rutile HfO2 in P42/mnm, (001) surface, 19.4 Å film / HSE06@PBE / ionization energy 6.91 eV
(0001)-oriented ilmenite-type ZnSnO₃ surface, 14.3 Å thin film / PBE+D3(BJ) / electron affinity 5.39 eV
(112̄0)-oriented Mg₃P₂ surface in P3̄m1, 12.4 Å thin film / HSE06@PBE / ionization energy 4.69 eV
Ti₂RuAl in P4/mmm / GGA-PBEsol / cell volume per atom 14.9 A^3/atom
(112̄0)-oriented InGa₂Sb₂Bi surface in P3m1, 8.9 Å thin film / GGA-PBEsol / surface energy per unit area 0.44 J/m²
(101̄1)-oriented PtCu surface in R3̄m, 4.6 Å thin film / GGA-PBE (remark: doubtful: it includes the strain energy of another functional's geometry) / surface energy per unit area 1.94 J/m²
tarbuttite (HZn₂PO₅) / r²SCAN / cell volume per atom 10.8 A^3/atom; vs expt.: volume = 10.82 Å³/atom (diffraction)
diamond (C), (111) surface, H-capped slab of thickness 8.2 Å / r²SCAN / ionization energy 3.74 eV
InGaP2 in P3m1 / GGA-PBEsol / cell volume per atom 22.7 A^3/atom
Sr₂MgB₂S₆ in C2/m, V_S× (3-fold site), 33-atom host supercell, chemical potentials taken from the elemental phases / r²SCAN (remark: doubtful: it includes the strain energy of another functional's geometry) / formation energy 3.77 eV
(100)-oriented Te₈S surface in C2, 3.7 Å thin film / GGA-PBEsol / ⟨dNN⟩ 2.674 angstrom / slab thickness between the outermost nuclei 1.904 angstrom / minimum interatomic distance 2.442 angstrom
(112̄0)-oriented CsAsF₆ surface in R3̄, 11.1 Å thin film / r²SCAN / ⟨dNN⟩ 1.914 angstrom / slab thickness between the outermost nuclei 10.46 angstrom / minimum interatomic distance 1.736 angstrom
TaNb2C3 in I4/mmm, (001) surface, 6.7 Å film / SCAN / work function φ 3.42 eV
Hf₂GeSiO₈ in I4̄, V_Hf× (site 2 of 2), 24-atom host supercell, chemical potentials taken from the elemental phases / GGA-PBE (remark: doubtful: it includes the strain energy of another functional's geometry) / formation energy 17.46 eV
ordered Ga₀.₂Al₀.₈As in Cm, Alᵢ×, 30-atom host supercell, chemical potentials taken from the elemental phases / GGA-PBE / formation energy 3.32 eV
NaO3Br in P213 / r²SCAN / cell volume per atom 14.7 A^3/atom; vs expt.: volume = 15.09 Å³/atom (diffraction)
LaPtInSi₂ in Pmm2 / rev-vdW-DF2 / ΔHf -0.58 eV/atom
ordered AlP₀.₅As₀.₅ in P3m1 / AM05 / theoretical largest eigenvalue gap in the neighborhood of the Fermi level 1.274 eV / theoretical electronic gap between occupied and empty levels 1.274 eV
In5P4As in Imm2, (100) surface, 6.4 Å film / GGA-PBE / ⟨dNN⟩ 2.571 angstrom / slab thickness between the outermost nuclei 4.882 angstrom / minimum interatomic distance 2.542 angstrom
ScGaAl₂N₄ in Pmm2 / GGA-PBEsol / ΔHf -1.17 eV/atom
(112̄0)-oriented Co₂Pd surface in P3̄m1, 3.9 Å thin film / GGA-PBE / ⟨dNN⟩ 2.406 angstrom / slab thickness between the outermost nuclei 2.782 angstrom / minimum interatomic distance 2.246 angstrom
RbKSe3 in Cm / GGA-PBEsol / ΔHf -0.79 eV/atom
(010)-oriented KY₂AgO₄ surface in C2/m, 3.4 Å thin film / GGA-PBE (remark: doubtful: it includes the strain energy of another functional's geometry) / surface energy per unit area 0.83 J/m²
(112̄0)-oriented WC-type TaC surface in P6̄m2, 6.1 Å thin film / GGA-PBE / work function φ 3.97 eV; vs expt.: TaC (Fm-3m): work function = 3.7 eV (approximate, in vacuum)
(001)-oriented fcc Pd surface, 9.7 Å thin film / WC / DOS near EF (about ±0.2 eV) 2.075 states/eV per atom
zinc-blende GaSb in F-43m, neutral Sb vacancy, 32-atom cell / GGA-PBE / theoretical electronic gap between occupied and empty levels 0.000 eV
K₂MoO₄ in Fd3̄m, vanadium atom occupying a Mo lattice site, 25% V doping / r²SCAN / unit-cell parameter a 9.905 angstrom / ⟨d⟩ from the doped site to its 4 NNs 1.721 angstrom / atomic volume change ΔΩ/Ω0 -0.758 %
(110)-oriented theta-Al₂O₃ surface in C2/m, 5.7 Å thin film / PBE+D3(BJ) / electron affinity 3.38 eV; vs expt.: Al2O3 (phase not stated): electron affinity = 1 eV
(100)-oriented MoGeSi surface in Cmmm, 9.3 Å thin film / GGA-PBE / DOS near EF (about ±0.2 eV) 0.571 states/eV per atom
CoMgZn₃O₅ in Imm2 / GGA-PBE / cell volume per atom 10.0 A^3/atom
CdZnSSe in P3m1, neutral Cd vacancy (site 1 of 3), 36-atom cell / LDA / theoretical largest eigenvalue gap in the neighborhood of the Fermi level 0.451 eV / theoretical electronic gap between occupied and empty levels 0.000 eV; vs expt.: Cd0.5Zn0.5S0.5Se0.5 (wurtzite, P63mc): band gap = 2.45 eV (film, 300 K, optical transmission)
(010)-oriented InGaAlP₃ surface in Imm2, 8.0 Å thin film / GGA-PBEsol / ionization energy 5.38 eV